Calculated properties

Ba2ZrTiO6 in #123 by rigid-ion Morse (force field) => cell volume per atom 13.9 Å³/atom
ZrTaSi2 in R-3m by PET-MAD-S 1.6 (machine-learned potential) => cell volume per atom 17.9 Å³/atom
WVB2 in #25 by PET-OMAD-S (machine-learned potential) (remark: doubtful: it relaxed to a cell whose proportions differ from the given one's by over 8%) => cell volume per atom 10.8 Å³/atom
RbKH2 in #123 by DFT (r2SCAN) => cell volume per atom 25.0 Å³/atom
Ru2B3 in #194 by vdW-DF2 => cell volume per atom 10.1 Å³/atom; vs experiment: volume = 9.36 Å³/atom (diffraction)
Sn2SeTe in #8 by DFT (PBEsol) => cell volume per atom 28.6 Å³/atom
rhombohedral BTO by DFT (PBE) => cell volume per atom 13.5 Å³/atom; vs experiment: volume = 12.84 Å³/atom (diffraction)
NbWMo2S8 in #187, at p = 0.5 GPa by r2SCAN+rVV10+SOC => cell volume per atom 18.2 Å³/atom
Fe2Si5 in #123 by PET-OMAD-S (machine-learned potential) => cell volume per atom 12.9 Å³/atom
cesium germanium triiodide (CsGeI3) in #127 by DFT-LDA (remark: doubtful: differences from other cells or methods may come from unequal k-meshes, smearings or other settings) => cell volume per atom 39.0 Å³/atom; vs experiment: CsGeI3 (R3m): volume = 42.79 Å³/atom (293 K, diffraction)
sodium scandium tetrafluoride (NaScF4) in #174 by DFT (PBEsol) => cell volume per atom 10.6 Å³/atom; vs experiment: NaScF4 (P31): volume = 12.50 Å³/atom (293 K, diffraction)
delta-TiH2 in Fm-3m, at 6 GPa by DFT-LDA => cell volume per atom 6.6 Å³/atom; vs experiment: TiH2 (Fm-3m) at ambient pressure: volume = 7.42 Å³/atom (diffraction)
NiV2S4 in #12 by revPBE => cell volume per atom 15.3 Å³/atom
Ba4Zr3TiO12 in #123 by DFT (PBEsol) => cell volume per atom 14.1 Å³/atom
NaGe3 in #221 by PET-OMAD-S (machine-learned potential) => cell volume per atom 18.7 Å³/atom
GaInAsBi in #156, +1% (11-20) biaxial strain by PET-OMat-S (machine-learned potential) => cell volume per atom 32.1 Å³/atom
GeSSe in P-3m1 by r2SCAN+rVV10 => cell volume per atom 21.4 Å³/atom
CoPtPd2Ni4 in #99 by EAM (force field) => cell volume per atom 12.3 Å³/atom
SrMgO2 in P4/mmm by r2SCAN+rVV10 => cell volume per atom 13.9 Å³/atom
InGa3O6 in R3, -2.25% uniaxial strain along [0001] by PET-MAD-S 1.6+D3(BJ) (machine-learned potential) => cell volume per atom 10.1 Å³/atom
WMoO6 in #25 by PET-OMat-S (machine-learned potential) => cell volume per atom 14.3 Å³/atom
CsCu2F3 in #63 by DFT (PBEsol) => cell volume per atom 16.5 Å³/atom
Al5GaAs4Sb2 in P1, +2% biaxial strain in the (100) plane by CHGNet 0.3.0 (machine-learned potential) => cell volume per atom 25.7 Å³/atom
Sn2GeSiO8 in #10 by rigid-ion Morse (force field) => cell volume per atom 10.4 Å³/atom